Computed values

Calculations on Li2CaGd4Mg4Si4O16F8 [I4122] with HSE06 yield an E_f of -3.34 eV per atom.
With r2SCAN, we obtain for the hexagonal Ag3As2O6 (11-21) surface [P6_3/mcm, no. 193] an E_surf of 0.29 J m-2.
With r²SCAN+rVV10, we obtain for monoclinic MgZrS3 [C2/m, no. 12] an E_f of -1.71 eV per atom.
With HSE06, we obtain for triclinic GaAlAs2O8 [P-1, no. 2] a theoretical minimum direct band gap of 4.23 eV and a theoretical energy gap including spin-orbit interaction of 4.22 eV.
With HSE06, we obtain for orthorhombic Cr2Zr2TiO12 [Pbcn, no. 60] a theoretical minimum direct band gap of 3.33 eV.
With r²SCAN+rVV10, we obtain for cubic Sc2O3 [Ia-3] an electron effective mass m* of 1.15 m₀.
With r²SCAN+rVV10, we obtain for monoclinic Cd2Al4Cr3Te12 [C2/m, no. 12] an average volume per atom of 30.5 Å³ per atom.
With HSEsol, we obtain for Zn2SiO4 [I-42d] an average volume per atom of 11.1 Å³ per atom. Measurements on Zn2SiO4 (R-3) find a volume of 12.52 Å³/atom (diffraction).
With HSE06, we obtain for Ba7CuAl17Se32 [P1] a theoretical minimum direct band gap of 2.82 eV and a theoretical energy gap including spin-orbit interaction of 2.76 eV.
With r²SCAN+U+rVV10, we obtain for NaAgNi2V2O8 [P-1] an average volume per atom of 13.3 Å³ per atom.
Calculations on orthorhombic AlTaO4 [Cmmm, no. 65] with PBE0 yield a theoretical minimum direct band gap of 4.33 eV, a ρ of 7.31 g cm⁻³ and a formation energy with respect to competing phases of 66 meV per atom. In the lab, AlTaO4 (alumotantite, Pbcn) shows a density of 7.47 g/cm³.
With r2SCAN, we obtain for triclinic K7LaIrTa7O24 [P1, no. 1] an E_f of -2.85 eV per atom.
Calculations on monoclinic SrMgB2O5 [P2_1, no. 4] with a hybrid's calculation of manganese's light (HSE06 ΔSCF on r²SCAN+U's structure, scaled to measurement) yield an emission energy E_em of Mn²⁺ of 1.89 eV.
With r2SCAN, we obtain for hexagonal Nb16InPbSi6C8 [P-62m, no. 189] an E_f of -0.56 eV per atom.
Calculations on trigonal Nb2WRe5N12 [P321, no. 150] (treated as non-magnetic) with r2SCAN yield an E_f of -0.38 eV per atom.
Calculations on tetragonal SrLaMgFeO5 [P4mm, no. 99] with HSE06 yield a magnetization M of 0.00 μ_B/atom.
With r2SCAN, we obtain for orthorhombic Nb11RuSi24 [C222, no. 21] an E_f of -0.51 eV per atom.
With r2SCAN, we obtain for hexagonal Ta3NbN4 [P-62m, no. 189] a ρ of 12.63 g cm⁻³, a formation energy with respect to competing phases of 0 meV per atom, an E_coh of 7.54 eV per atom and a DOS(E_F) of 0.09 per eV per atom.
Calculations on a neutral S vacancy in Ba2HfS4 [I4/mmm] (S-rich) with r²SCAN+rVV10 yield a ΔE_f of 2.53 eV.
Calculations on tetragonal K5LaBi4Te10 [I4_1/a, no. 88] with r²SCAN+rVV10 yield an average volume per atom of 36.5 Å³ per atom.
With HSE06, we obtain for hexagonal Li2O2 an E_f of -1.43 eV per atom. Experiment gives it a formation enthalpy of -632.62 kJ/mol (hexagonal, 298 K).
With r2SCAN, we obtain for triclinic Bi2O2(SO3) [P1, no. 1] a magnetization M of 0.00 μ_B/atom.
With r²SCAN+U, we obtain for the monoclinic BaW2O6 (13-2) surface [C2/m, no. 12] an E_surf of 0.54 J m-2.
Calculations on (AsH3)(H2S)7(As4S4)4 [P1] with r²SCAN+rVV10 yield a ρ of 2.82 g cm⁻³, a formation energy with respect to competing phases of 25 meV per atom and an E_coh of 2.99 eV per atom.